Within PBE0, Ge₃Si in P3m1 (+2.4% (0001) biaxial strain) is found to have a calculated energy gap of 0.00 eV.
Within optB88-vdW, PtS₂ in P-3m1 (uniaxially strained by +2% along [1-100]) is found to have a volume of 18.9 Å³/atom. In the lab, unstrained PtS2 (P-3m1) shows a volume of 18.26 Å³/atom (diffraction).
Sr₂CaTi₃O₉ in P4/mmm (at 3 gigapascals) was studied in LAK, where its calculated energy gap equals 2.56 eV.
Within GGA-PBE, Al2AsSb in P3m1 (+2% uniaxial strain along [0001]) is found to have a calculated direct gap Eg,dir of 0.221 eV.
CoNi₂Pt in P2/m was studied in SevenNet-l3i5 (machine-learned potential) (remark: without LO-TO splitting), where its maximum zone-center phonon frequency (no LO-TO splitting) equals 291 cm⁻¹.
Within HSE06@PBE, RuAl₃ in P4₂/mnm (fixed RuIn₃ cell) is found to have a calculated direct gap Eg,dir of 1.174 eV.
ReLi₂Cl₆ in R-3 was studied in LDA (remark: not the ground state), where its magnetic moment equals 0.33 Bohr magnetons per atom.
Within PET-OMat-S (machine-learned potential), In₅Ga₂P₄As₃ in R3m is found to have a volume of 26.2 Å³/atom.
WMoS3Se in P3m1 (at 1 GPa) was studied in GW (G0W0 from LDA) (remark: doubtful), where its calculated energy gap equals 1.19 eV.
Within PBE+D3(BJ), a two-dimensional structure of Al₂SeS is found to have a calculated energy gap of 2.06 eV.
Ca2F3Cl in R3m was studied in GGA-PBE, where its CBM effective mass equals 0.56 m0.
Within MACE-MPA-0 (machine-learned potential), Sc2InN3 in P4/mmm (+4.5% uniaxial strain along [001], other dimensions held) is found to have a strain-induced change in total energy of 19.75 meV atom⁻¹ and an axial stress under uniaxial loading (tensile positive) of 10.36 GPa.
Zn₂HgSeTe₂ in I-4m2 was studied in MACE-MPA-0 (machine-learned potential) (remark: without LO-TO splitting), where its maximum zone-center phonon frequency (no LO-TO splitting) equals 180 cm⁻¹.
Within GGA-PBE, HfN in P6₃/mmc (input structure in space group P63/mmc) (remark: doubtful: it includes the strain energy of another functional's geometry) is found to have an E_form of -1.63 eV per atom. In the lab, HfN (Fm-3m) shows a formation enthalpy of -373.6 kJ/mol (298.15 K).
BaCaTi₂O₆ in P4mm (+1% (001) biaxial strain) was studied in MACE-MPA-0 (machine-learned potential), where its volume equals 12.9 Å³/atom.
Within SevenNet-0 (machine-learned potential), GeSc2STe3 in Imm2 (remark: doubtful: it relaxed to a cell whose proportions differ from the given one's by over 8%) is found to have an E_form of -0.93 eV per atom.